First-principles data

DFT (r2SCAN) predicts that Na2S2O3 (space group Cmc21) has a net magnetic moment of 0.00 μB per atom.

Our DFT code (PBEsol) predicts that Si: silicon with 1 Ga added and 3 Si removed, structure 2bb3f2 has an energy from the start of -0.47 eV.

Quantum ESPRESSO (PBE, charged gate) gives CN|Ge1Si1|H at +1% strain with 25×10¹² electrons per cm² a Stark shift of the gap of 42 meV.

DFT (r2SCAN) gives B₂W₇ (space group Cmmm, #65) a net magnetic moment of 0.00 μB per atom.

r2SCAN+rVV10 predicts that Pd₂Se₃Tl (space group R-3m, #166) has a density of 7.77 g/cm³, an energy above competing phases of 11 meV/atom and a cohesive energy of 3.66 eV/atom.

r2SCAN+rVV10 gives Br₆MgNaSc (space group C2, #5) a formation energy of -1.82 eV per atom.

r2SCAN, against HSE06's band edges predicts that a Ge dopant on a vanadium site (Ge_{V}) in Al₂O₁₂RhV₃ (space group C2/m, #12) has a defect's acceptor level, above the valence-band top of 1.43 eV and a defect's deepest level, from the nearer band edge of 1.43 eV.

Our DFT code (r2SCAN) gives Si, doped with 10^18.6 cm⁻³ B, grown at 1150 °C a log10 of the holes per cm³ of 18.60, a log10 of the solubility per cm³ of 20.08 and a supersaturation of -0.508 eV.

DFT (r2SCAN) predicts that KVO₃·H₂O (space group P2₁, #4) has a density of 2.54 g/cm³, an energy above competing phases of 25 meV/atom and a cohesive energy of 4.65 eV/atom.

Experimentally, HgO (Pnma) has a density of 11.23 g/cm³ (montroydite, specific gravity) and a cohesive energy of 401.32 kJ/mol (enthalpy of atomisation at 298 K). r2SCAN+rVV10 predicts that orthorhombic mercuric oxide has a density of 11.23 g/cm³, an energy above competing phases of -417 meV/atom and a cohesive energy of 2.24 eV/atom.

DFT (PBE) predicts that interstitial H (Hᵢ) in CrGe₃La (space group P6₃/mmc, #194) has a binding energy of one added H atom of -0.74 eV, a volume that one added H atom takes up of 2.5 Å³ and a change of the cell's net moment with one H atom added of -0.72 μB.

DFT (r2SCAN) gives PbPd₉Tl₂ (space group I4mm, #107) a volume of 16.6 Å³ per atom.

DFT (r2SCAN) predicts that Ag₂AsPd₈ (space group P4/mmm, #123) has a net magnetic moment of 0.00 μB per atom.

r2SCAN+rVV10 gives InSe₁₄Sm₆Tl₇ (space group R-3, #148) (remark: 4f moments left out) a net magnetic moment of 0.00 μB per atom.

DFT (r2SCAN) predicts that strontium magnesium tantalate (Sr₃MgTa₂O₉) (space group P-3c1, #165) has a density of 6.86 g/cm³, an energy above competing phases of -54 meV/atom and a cohesive energy of 6.56 eV/atom.

When PdAs2O6 (P-31m) is measured, the ordered moment is 1.92 μB (for Pd, 5 K, neutron powder diffraction). r2SCAN+rVV10 gives palladium metaarsenate (PdAs₂O₆) (space group P-31m, #162) a largest atomic moment of 1.35 μB, a magnetisation of 0.00 T and a lead of parallel spins over the best other order of -50 meV per magnetic atom.

HSE06 defect energies with mass action gives MoTe2, doped with 10^19.3 cm⁻³ Nb, grown at 800 °C with anion share 0.3 a log10 of the holes per cm³ of 18.76 and a supersaturation of -0.768 eV.

DFT (PBEsol) gives BaPdAg (space group P63/mmc) a volume of 26.4 Å³ per atom.

When LaCu2In (Fm-3m) is measured, the volume is 20.04 Å³/atom (diffraction). DFT (PBE) gives LaCu2In (space group Fm-3m) a volume of 20.6 Å³ per atom.

DFT (r2SCAN) gives NiPtAs (space group P4/nmm) a net magnetic moment of 0.00 μB per atom.

HSE06 defect energies in mass action gives aluminum-doped 4H-SiC with a doping concentration of 10^17.6 cm⁻³, annealed at 1200 °C after growth at 1400 °C, an anion share of 1 and a hydrogen pressure of 10^−1 bar (remark: hydrogen from H2 or its compound with the anion, whichever gives it the lower chemical potential; an upper limit) a log10 of the compensating charge per cm³ of 12.

r2SCAN+rVV10 gives a (0001)-oriented h-boron nitride surface an ionization potential of 6.07 eV.

PET-MAD gives a (100)-oriented Pb₂Pt surface (space group I4/mcm, #140) a transition-state energy for splitting H2S by a learned potential, which relaxed the structures of -0.06 eV, an adsorption energy of whole H2S by a learned potential, which relaxed the structures of -0.31 eV and an energy of H2S's fragments side by side by a learned potential, which relaxed the structures of -0.64 eV.

r2SCAN+rVV10 gives Cu₃S₂Tl (space group P-3m1, #164) a density of 5.77 g/cm³, an energy above competing phases of 56 meV/atom and a cohesive energy of 3.72 eV/atom.

DFT (PBE) predicts that AuCa (space group Pnma, #62) has a net magnetic moment of 0.00 μB per atom.

DFT (PBE) predicts that LaY (space group P6₃/mmc, #194) has a net magnetic moment of 0.00 μB per atom.

DFT (r2SCAN) gives the (110) surface of Ba2Pd6Sb (space group C2/m) a work function of 2.53 eV.

DFT (r2SCAN) gives ILu₂Os₂ (space group P-6m2, #187) a net magnetic moment of 0.00 μB per atom.

DFT (r2SCAN) predicts that Li₄MgO₄Zn (space group P-3m1, #164) has a formation energy of -2.08 eV per atom.

r2SCAN-D4 predicts that MOF-74(Mg) with 3 out of 6 Mg atoms replaced by Ni and F on the aromatic rings has a binding of PH3 of 93.8 kJ/mol, a binding of CO2 of 53.8 kJ/mol, a density of 1.20 g/cm³ and a largest sphere that passes of 9.8 Å.

Measurements on NdZn2 (Imma) find a volume of 21.44 Å³/atom (diffraction). DFT (r2SCAN) predicts that NdZn₂ (space group Imma, #74) has a volume of 21.1 Å³ per atom.

r2SCAN+rVV10 predicts that a (331)-oriented AcKPb₂ surface (space group Fm-3m, #225) has a surface energy of 0.48 J/m².